Crystal & Symmetry & Case & Functional & Remark & top zone-centre optical mode [cm^-1] & expt. \\
\hline
LiH$_{2}$N & P4$_{2}$/ncm & - & PBE+D3(BJ) & without LO-TO splitting & 3317 & LiH2N (tetragonal lithium amide, I-4): highest zone-centre phonon 3324 cm⁻¹ (powder, Raman microscopy) \\
hexagonal diamond Si & P63/mmc & +2.4% uniaxial strain along [0001], other dimensions held & GFN1-xTB (tight binding) & without LO-TO splitting & 423 & unstrained Si (4-layer polytype, P63/mmc): highest zone-centre phonon 516 cm⁻¹ (powder, Raman at room temperature) \\
GeSi$_{4}$C$_{7}$ & P$\bar{6}$ & - & GFN1-xTB (tight binding) & doubtful: it relaxed to a cell whose proportions differ from the given one's by over 8%; without LO-TO splitting & 1116 & - \\
CdHgTe2 & P-4m2 & - & PBEsol & without LO-TO splitting & 147 & - \\
Cd3SSeTe & P3m1 & - & PBE & without LO-TO splitting & 251 & - \\
hcp rhenium & - & biaxially strained by +3% in the (11$\bar{2}$0) plane, cell otherwise fixed & PBE & without LO-TO splitting & 104 & - \\
Al$_{2}$CuCo & P$\bar{6}$m2 & - & PET-OMat-S (machine-learned potential) & without LO-TO splitting & 355 & - \\
VTi$_{2}$C$_{3}$ & I4/mmm & - & PBEsol & without LO-TO splitting & 700 & - \\
Al$_{3}$InP$_{2}$As$_{2}$ & Pmm2 & - & PBE & without LO-TO splitting & 419 & - \\
AlB$_{2}$P$_{2}$Sb & P3m1 & - & PBE & without LO-TO splitting & 693 & - \\
BiSbSe$_{2}$Te & R3m & +1.2% biaxial strain parallel to (0001) & PET-OMAD-S+D3(BJ) (machine-learned potential) & without LO-TO splitting & 180 & unstrained BiSbSe2Te (R3m): highest zone-centre phonon 186.6 cm⁻¹ (5 K, polarised Raman scattering) \\
MoHfN$_{2}$ & P$\bar{6}$m2 & at 9 GPa & PBEsol & without LO-TO splitting & 585 & - \\
Na$_{2}$NI & P$\bar{6}$m2 & - & PET-MAD-S 1.6 (machine-learned potential) & without LO-TO splitting & 1458 & - \\
SiC & P-6m2 & - & LDA & without LO-TO splitting & 1025 & SiC (3C (zinc blende), F-43m): highest zone-centre phonon 797.5 cm⁻¹ (292 K, FTIR reflectance) \\
Zn$_{2}$AgPt$_{2}$Gd & Imm2 & - & PET-OMat-S (machine-learned potential) & without LO-TO splitting & 255 & - \\
ZrTaC2 & P4/mmm & - & PBEsol & without LO-TO splitting & 639 & - \\
GeSe & - & sheet, +1.5% biaxial strain in its plane & PBEsol & without LO-TO splitting & 242 & - \\
PdCd3 & Pm-3m & - & PBE & without LO-TO splitting & 147 & - \\
L10 CuNi & - & +3% biaxial strain parallel to (100) & PBE & without LO-TO splitting & 245 & - \\
Ga2TeSe & P63mc & - & r²SCAN+D3(BJ) & without LO-TO splitting & 299 & - \\
LaWSb3 & Pbcm & - & SevenNet-l3i5 (machine-learned potential) & without LO-TO splitting & 183 & - \\
Al$_{2}$RhIr & P4/mmm & -1% biaxial strain parallel to (001) & PBEsol & without LO-TO splitting & 432 & - \\
ordered Sn$_{0.4}$Si$_{0.6}$ & Cm & +2% biaxial strain parallel to (001) & SevenNet-0 (machine-learned potential) & without LO-TO splitting & 430 & - \\
cubic ZrO2 & Fm-3m & - & r²SCAN & without LO-TO splitting & 575 & ZrO2 (monoclinic, P21/c): highest zone-centre phonon 757 cm⁻¹ (highest Raman-active mode, Raman spectroscopy) \\
alpha-gallium(III) nitride & - & - & Stillinger-Weber (force field) & without LO-TO splitting & 867 & highest zone-centre phonon 692 cm⁻¹ (300 K, inelastic x-ray scattering) \\
NbTaC & P$\bar{3}$m1 & +1.5% biaxial strain parallel to (11$\bar{2}$0) & PET-OMat-S (machine-learned potential) & without LO-TO splitting & 631 & - \\
PtHfSi & F$\bar{4}$3m & - & PET-OMat-S+D3(BJ) (machine-learned potential) & without LO-TO splitting & 269 & - \\
LiScS2 & R-3m & - & PET-OMAD-S+D3(BJ) (machine-learned potential) & without LO-TO splitting & 377 & - \\
HfYC$_{2}$ & R$\bar{3}$m & in the unit cell of YNbC$_{2}$ & PBEsol & without LO-TO splitting & 644 & - \\
Ca$_{2}$NF (calcium nitride fluoride) & P$\bar{3}$m1 & - & PET-MAD-S 1.6+D3(BJ) (machine-learned potential) & without LO-TO splitting & 540 & - \\
Al$_{2}$Ga$_{2}$AsSb$_{3}$ & R3m & - & MACE-MPA-0 (machine-learned potential) & without LO-TO splitting & 324 & - \\
Sn$_{2}$LaBaO$_{6}$ & R32 & - & SevenNet-l3i5 (machine-learned potential) & without LO-TO splitting & 441 & - \\